Compound	Symmetry	Theory	Atomic volume [Å3/atom]	observed
cubic CsK₂As	#225	r²SCAN+rVV10	34	-
monoclinic KSbBr₄	#13	r²SCAN+rVV10	34	-
tetragonal Nb₄CuGe	#97	r2SCAN meta-GGA	17	-
CaHf7As8	Fm-3m	r2SCAN meta-GGA	20	-
tetragonal CsSrBrCl₂	#140	r²SCAN+rVV10	36	-
LaScGeH	I4/mmm	r2SCAN meta-GGA	20	-
trigonal LaAcI₂	#164	r²SCAN+rVV10	35	-
Ti5Ga2C3	R-3m	r2SCAN meta-GGA	13	-
monoclinic Li₃Y₂Co₉O₁₈	#12	r2SCAN meta-GGA	10	-
Rb2LiVO4	Pc	r²SCAN+rVV10	16	Rb2LiVO4 (Cmc21): volume 17.05 Å³/atom (diffraction)
CsKMg2F6	P63/mmc	r2SCAN meta-GGA	15	-
hexagonal NbO₂F	#187	DFT (PBEsol)	16	-
trigonal Te₄S	#154	r2SCAN meta-GGA	34	-
rhombohedral HfMo₈Ga	#166	r2SCAN meta-GGA	16	-
monoclinic AgAuBr₂	#5	r2SCAN meta-GGA	29	-
Nb₂GeC MAX phase	-	r2SCAN meta-GGA	14	-